Simulation summary

formula  space group  case  theory  remark  result  experiment
trigonal ordered In0.5Ga0.5P0.5Sb0.5  P3m1, #156  (0001) biaxial strain, ε = -1.2%  DFT (PBEsol)  -  (0001) out-of-plane strain 0.558 %  -
beta-cristobalite silica  I-42d, #122  (001) biaxial strain, ε = +1.5%  Vashishta (force field)  -  E_strain 0.809 meV/atom; average in-plane stress (tensile positive) 0.590 GPa  -
rhombohedral Mg5Zn2O7  R-3m, #166  [11-20] axis strained uniaxially by -2.25%  optB88-vdW  -  hole eff. mass (directional harmonic avg.) 1.129 m_e  -
ZB indium arsenide  -  (001) biaxial strain, ε = -2.4%  r²SCAN+D3(BJ)  -  E_strain 8.480 meV/atom; average in-plane stress (tensile positive) -2.068 GPa  -
cubic VMn2Tl  Fm-3m, #225  -  MACE-MPA-0 (machine-learned potential)  -  formation energy per atom 0.28 eV/atom  -
Al2SiO5  C2/c  -  r2SCAN meta-GGA  doubtful: it includes the strain energy of another functional's geometry  relative energy E_rel (reference: P-1 structure) 83.33 meV/atom  -
layered perovskite Sr2MoO4  I4/mmm, #139  at p = 4 GPa  DFT (PBE)  -  D(E) averaged from about 0.2 eV below to about 0.2 eV above EF 0.361 states/eV per atom  -
monoclinic AuCuPb4Sn4  C2, #5  (001) biaxial strain, ε = +1%  DFT (PBE)  -  D(E) averaged from about 0.2 eV below to about 0.2 eV above EF 0.484 states/eV per atom; E_strain 1.083 meV/atom; average in-plane stress (tensile positive) 0.688 GPa  -
orthorhombic ordered Ga0.2Al0.8P0.6As0.4  Imm2, #44  -  DFT (PBE)  doubtful  average electron effective mass 0.35 m_e  -
monoclinic Sc5AlN6  C2/m, #12  [100] axis strained uniaxially by +0.75%  r2SCAN meta-GGA  -  first-shell Sc bond distance (max.) 2.280 angstrom; ⟨ε⊥⟩ -0.132 %  -
L10 FePt  P4/mmm  -  EAM (force field)  -  average volume per atom 12.8 Å^3/atom  volume 13.70 Å³/atom (diffraction)
tetragonal ordered CaZr0.5Ti0.5O3  P4/mmm, #123  in the unit cell of Pb2ZrTiO6  MACE-MPA-0 (machine-learned potential)  -  isotropic shear modulus μ (Hill approximation) 76.36 GPa; polycrystalline Young's modulus (Hill) 193.0 GPa; C11 237.2 GPa; C12 101.3 GPa; C13 72.85 GPa; C33 258.4 GPa  -